Simulation summary

Formula & Space group & System & Theory & Average volume per atom [Å³ per atom] & measured \\
\hline
Zr5TiN6 & Pmmm & -2% equibiaxial strain in (001) & PBEsol & 11.1 & - \\
Hf2ZrTiO8 & P-42m & uniaxial strain ε = -2% along [110] & MACE-MPA-0 (machine-learned potential) & 11.1 & - \\
Hf2IrAgSn2 & R3m & uniaxial strain ε = +0.8% along [1-100] & LDA & 20.8 & - \\
NiCd2Al & Pm & - & MACE-MPA-0 (machine-learned potential) & 18.1 & - \\
spinel cadmium indium selenide & - & - & PBE & 27.5 & - \\
ZnTe & R3m & - & PBEsol & 28.0 & ZnTe (F-43m): volume = 28.22 Å³/atom (diffraction) \\
Ga7AlN8 & P3m1 & - & PET-OMAD-S (machine-learned potential) & 11.3 & - \\
indium arsenate & P3121 & - & r2SCAN & 14.9 & - \\
TiNb5W2C4 & Pm & uniaxial strain ε = +0.8% along [001] & PBEsol & 13.2 & - \\
Sc2InAlO6 & P-6m2 & - & SCAN & 11.7 & - \\
MgGa5 & P-6m2 & - & LDA & 17.8 & - \\
Na6SiTe & P-6m2 & - & PET-OMat-S (machine-learned potential) & 29.3 & - \\
Mg5ZnO6 & C2/m & uniaxial strain ε = -1.2% along [100] & PBEsol & 9.3 & - \\
HfScTi2Si4 & Pm & - & PBEsol & 15.8 & - \\
Nb2TiVS8 & Cm & +1% equibiaxial strain in (001) & PBEsol & 21.0 & - \\
LaCo2GeSi & I4mm & - & MACE-MPA-0 (machine-learned potential) & 16.6 & - \\